DFT results

Q: What does DD-RSH-CAM give for Ag1 F6 Na2 Tl1 (No. 146) (under 7.5 GPa pressure)?
A: The computed band gap is 5.6 eV.

Task: estimate the HSE result for wolframite-type NiWO₄ (under 4 GPa pressure).
Answer: highest spin moment of any atom 1.719 Bohr magnetons
As measured, NiWO4 (P2/c) at ambient pressure has an ordered moment of 2.25 μB (single crystal, for Ni, single-crystal neutron diffraction).

Task: estimate the r²SCAN result for Fe1 Mo1 O6 Sr2 (No. 123) (P4/mmm ordered phase, 33% dissimilar pairs).
Answer: density 5.702 g cm⁻³ and mean nearest-neighbor separation 2.085 Å
Measurements on Fe1 Mo1 O6 Sr2 (double perovskite, P4/mmm) find a density of 5714 kg/m³, or 5.714 g/cm³.

Task: estimate the GGA-PBEsol result for chalcopyrite MgSiP₂ (No. 122) (under uniaxial strain of -3% in the [110] direction).
Answer: harmonic mean of the directional hole effective masses 0.349 m_e, strain-induced change in total energy 4.420 meV atom⁻¹ and σ (uniaxial, tension positive) -2.291 GPa

Q: What does HSE give for CaCo2As2 (I4/mmm)?
A: The mean atomic volume is 16 Å3/atom.

Q: What does mBEEF give for Co4 Cu1 Ti1 (No. 216) (remark: doubtful)?
A: The average DOS within approximately ±0.2 eV of the Fermi level is 0.914 states/eV per atom, the spin polarisation of the electronic states near the Fermi level is -63.96 % and the highest spin moment of any atom is 1.620 Bohr magnetons.

Q: What does PET-OMAD-S (machine-learned potential) give for N5 Nb2 Ta2 V1 (No. 187) (under biaxial strain of -3% in the (0001) plane)?
A: The strain-induced change in total energy is 41.45 meV atom⁻¹ and the avg. in-plane stress (+ = tension) is -22.96 GPa.

Task: estimate the r²SCAN result for Hg2 Pb1 Te3 (No. 36).
Answer: mean atomic volume 39 Å3/atom